Measurements on AgCl (Fm-3m) find a = 5.549 Å (chlorargyrite).
Q: What does BLYP give for chlorargyrite (silver chloride)?
A: The lattice parameter a is 5.759 Å.

Experimentally, BaLa2ZnO5 (I4/mcm) has a = 6.91, c = 11.598 Å (tetragonal, x-ray powder Rietveld refinement).
Q: What does HSEsol give for BaLa2ZnO5 [#140]?
A: The lattice parameter a is 6.826 Å and the lattice constant c is 11.470 Å.

Task: estimate the BEEF-vdW result for BaMn2Sb2 [#139].
Answer: heat of formation -0.50 eV/atom

Q: What does r²SCAN+rVV10 give for Ag6Mo10O33 [#2]?
A: The heat of formation is -1.76 eV/atom.

As measured, InF3 (R-3c) has a band gap of 8.2 eV.
Task: estimate the B3LYP result for indium fluoride (InF3) [#167] (structure from r2SCAN relaxation).
Answer: calculated electronic band gap 6.61 eV

As measured, CsIO3 (phase not stated) has a formation enthalpy of -525.9 kJ/mol (298 K).
Q: What does B3LYP give for cesium iodate (CsIO3) [#160]?
A: The heat of formation is -0.88 eV/atom.

Task: estimate the r²SCAN+D3 result for calcium tantalum oxynitride (CaTaO2N) [#26].
Answer: mean atomic volume 12.1 A^3/atom

Measurements on Cu2MgSiS4 (Pmn21) find a = 7.563, b = 6.448, c = 6.179 Å (single crystal, single-crystal X-ray diffraction, on the paper's own axes).
Task: estimate the r2SCAN result for Cu2MgSiS4 [Pmn21].
Answer: lattice parameter a 7.543 Å, unit cell dimension b 6.406 Å and lattice constant c 6.170 Å

Task: estimate the PBEsol result for C15 YFe2 [Fd-3m].
Answer: heat of formation -0.06 eV/atom

Task: estimate the r2SCAN result for Mg3Al2Si3O12 [Ia-3d].
Answer: frequency of the highest optical mode at Γ with LO–TO splitting 1070 cm^-1

Task: estimate the revPBE+D3 result for La2Zr2O7 [Fd-3m].
Answer: C33 266 GPa, C44 87.4 GPa and C66 87.4 GPa

Q: What does r²SCAN with independent particles and HSE06's gap give for EuWO4 [I41/a] (on the r2SCAN structure) (remark: at long wavelengths)?
A: The refractive index n is 2.44 and the birefringence Δn is 0.112.